First-principles data

[PET-OMAD-S+D3(BJ) (machine-learned potential)] ordered Hg0.5Zn0.5Se in P-3m1: shear modulus (VRH average) = 10.99 GPa, E_Hill = 29.77 GPa, polycrystalline Poisson's ratio ν (Hill average) = 0.355
[DFT-PBEsol] Ca2FeH6 (dicalcium iron hexahydride) in Fm-3m: shear modulus (VRH average) = 46.89 GPa, E_Hill = 112.8 GPa, elastic modulus C11 = 138.4 GPa, elastic modulus C12 = 25.57 GPa, elastic modulus C44 = 41.44 GPa
[PET-MAD-S 1.6 (machine-learned potential)] TiHfCN in P4/mmm: shear modulus (VRH average) = 173.7 GPa, E_Hill = 415.5 GPa, elastic modulus C11 = 458.2 GPa, elastic modulus C12 = 174.5 GPa, elastic modulus C13 = 70.92 GPa, elastic modulus C33 = 504.8 GPa
[PET-MAD-S 1.6 (machine-learned potential)] ordered AlAs0.25Sb0.75 in P-4m2: shear modulus (VRH average) = 31.01 GPa, E_Hill = 78.15 GPa, elastic modulus C11 = 100.4 GPa, elastic modulus C12 = 21.51 GPa, elastic modulus C13 = 40.52 GPa, elastic modulus C33 = 82.98 GPa
[SevenNet-l3i5 (machine-learned potential)] NiCuAl4 in P4/mmm: shear modulus (VRH average) = 40.77 GPa, E_Hill = 108.9 GPa, elastic modulus C11 = 199.1 GPa, elastic modulus C12 = 61.31 GPa, elastic modulus C13 = 84.71 GPa, elastic modulus C33 = 137.6 GPa
[DFT-PBEsol] VNiSb in F-43m: shear modulus (VRH average) = 52.40 GPa, E_Hill = 139.7 GPa, elastic modulus C11 = 211.3 GPa, elastic modulus C44 = 51.36 GPa, maximum site-projected spin moment = 1.738 Bohr magnetons, polycrystalline Poisson's ratio ν (Hill average) = 0.333
[MACE-MPA-0 (machine-learned potential)] ordered PtGe0.25Si0.75 in Pm: shear modulus (VRH average) = 60.95 GPa, E_Hill = 164.5 GPa
[MACE-MPA-0 (machine-learned potential)] BaFe2PSb in I4mm: shear modulus (VRH average) = 43.34 GPa, E_Hill = 112.8 GPa, elastic modulus C11 = 145.2 GPa, elastic modulus C12 = 49.17 GPa, elastic modulus C13 = 83.97 GPa, elastic modulus C33 = 131.4 GPa
[SevenNet-0+D3(BJ) (machine-learned potential)] MgHf2O5 in Cmcm: shear modulus (VRH average) = 59.16 GPa, E_Hill = 156.2 GPa, polycrystalline Poisson's ratio ν (Hill average) = 0.320, polycrystalline longitudinal sound velocity = 5.567 km/s, aggregate shear-wave velocity VS = 2.863 km/s, Debye temperature (elastic) = 403.2 K
[SevenNet-0+D3(BJ) (machine-learned potential)] Al4TeSe2S in P3m1: shear modulus (VRH average) = 14.88 GPa, E_Hill = 38.44 GPa, elastic modulus C11 = 67.76 GPa, elastic modulus C12 = 24.49 GPa, elastic modulus C13 = 13.76 GPa, elastic modulus C33 = 45.66 GPa
[MACE-MPA-0 (machine-learned potential)] Sr2ZrPbO6 in P4/m: shear modulus (VRH average) = 68.29 GPa, E_Hill = 173.4 GPa, elastic modulus C11 = 188.5 GPa, elastic modulus C12 = 85.38 GPa, elastic modulus C13 = 81.47 GPa, elastic modulus C33 = 267.9 GPa
[MACE-MPA-0 (machine-learned potential)] BaAu2Se4 in I4_1/a (remark: doubtful: it relaxed to a cell whose proportions differ from the given one's by over 8%): shear modulus (VRH average) = 7.25 GPa, E_Hill = 20.41 GPa, elastic modulus C11 = 41.72 GPa, elastic modulus C12 = 26.67 GPa, elastic modulus C13 = 37.72 GPa, elastic modulus C33 = 74.13 GPa
[PET-OMat-S (machine-learned potential)] HfZn2Al in P4/mmm, using the HfZn2Ga cell parameters: shear modulus (VRH average) = 59.14 GPa, E_Hill = 149.0 GPa, elastic modulus C11 = 164.0 GPa, elastic modulus C12 = 91.44 GPa, elastic modulus C13 = 64.09 GPa, elastic modulus C33 = 166.3 GPa
[PET-OMat-S (machine-learned potential)] NiCu2Al in R-3m: shear modulus (VRH average) = 52.56 GPa, E_Hill = 139.9 GPa, elastic modulus C11 = 204.7 GPa, elastic modulus C12 = 100.0 GPa, elastic modulus C13 = 94.27 GPa, elastic modulus C33 = 256.1 GPa
[rigid-ion Morse (force field)] Ba2SrZr3O9 in Pmm2 (remark: doubtful): shear modulus (VRH average) = 102.5 GPa, E_Hill = 258.5 GPa, polycrystalline Poisson's ratio ν (Hill average) = 0.262, polycrystalline longitudinal sound velocity = 7.336 km/s, aggregate shear-wave velocity VS = 4.169 km/s, Debye temperature (elastic) = 563.9 K
[DFT-PBE] K3P in P63/mmc: shear modulus (VRH average) = 6.06 GPa, E_Hill = 15.91 GPa, elastic modulus C11 = 23.18 GPa, elastic modulus C12 = 14.03 GPa, elastic modulus C13 = 5.08 GPa
[PET-OMat-S (machine-learned potential)] ZnSiN2 (zinc silicon nitride) in R-3m: shear modulus (VRH average) = 78.02 GPa, E_Hill = 209.4 GPa, elastic modulus C11 = 484.2 GPa, elastic modulus C12 = 140.0 GPa, elastic modulus C13 = 97.87 GPa, elastic modulus C33 = 371.0 GPa
[MACE-MPA-0 (machine-learned potential)] elemental silicon-III: shear modulus (VRH average) = 49.95 GPa, E_Hill = 119.9 GPa, ΔE vs. the cubic diamond phase = 139.6 meV atom⁻¹, polycrystalline Poisson's ratio ν (Hill average) = 0.200, Vickers hardness (empirical model) = 7.542 GPa, polycrystalline longitudinal sound velocity = 7.255 km/s; vs experiment: Si (Fd-3m): Young's modulus 160 GPa (roughly), microindentation hardness 11.27 GPa, longitudinal speed of sound 8.95 km/s (298 K, isotropic average from elastic moduli); Si (diamond cubic, Fd-3m): shear modulus 63.7 GPa (300 K, square root of c44(c11-c12)/2 from single-crystal constants); Si (phase not stated): Poisson's ratio 0.22 (single crystal, listed for {111} silicon)
[MACE-MPA-0 (machine-learned potential)] ReMoO5 in Cc: shear modulus (VRH average) = 53.46 GPa, E_Hill = 139.7 GPa
[DFT (LDA)] LiCu3O2 in R-3m: shear modulus (VRH average) = 5.24 GPa, E_Hill = 15.48 GPa, elastic modulus C11 = 124.5 GPa, elastic modulus C12 = 116.9 GPa, elastic modulus C13 = 107.6 GPa
[PET-OMat-S (machine-learned potential)] nickel thioindate thiospinel: shear modulus (VRH average) = 18.41 GPa, E_Hill = 50.70 GPa, elastic modulus C11 = 101.3 GPa, elastic modulus C12 = 52.45 GPa, elastic modulus C44 = 15.22 GPa, polycrystalline Poisson's ratio ν (Hill average) = 0.377
[DFT (r2SCAN)] cubic gallium mononitride: shear modulus (VRH average) = 113.2 GPa, E_Hill = 285.3 GPa, elastic modulus C11 = 284.8 GPa, elastic modulus C12 = 154.6 GPa, elastic modulus C44 = 164.1 GPa; vs experiment: C11 285 GPa (4.7 K, picosecond acoustics); GaN (F-43m): Young's modulus 293 GPa (film, Berkovich nanoindentation), C12 149 GPa (film, 515 nm, 295 K, surface Brillouin scattering), C44 157.7 GPa (film, 515 nm, 295 K, surface Brillouin scattering); GaN (hexagonal, P63mc): shear modulus 121 GPa (Voigt average of measured single-crystal stiffnesses)
[SevenNet-0+D3(BJ) (machine-learned potential)] KLiBi2O6 in R3: shear modulus (VRH average) = 46.94 GPa, E_Hill = 119.0 GPa, elastic modulus C11 = 146.1 GPa, elastic modulus C12 = 53.32 GPa, elastic modulus C13 = 56.50 GPa, elastic modulus C33 = 140.8 GPa
[MACE-MPA-0 (machine-learned potential)] Ga4Al2SbAs5 in P3m1: shear modulus (VRH average) = 30.39 GPa, E_Hill = 78.90 GPa, elastic modulus C11 = 106.8 GPa, elastic modulus C12 = 48.66 GPa, elastic modulus C13 = 35.22 GPa, elastic modulus C33 = 135.4 GPa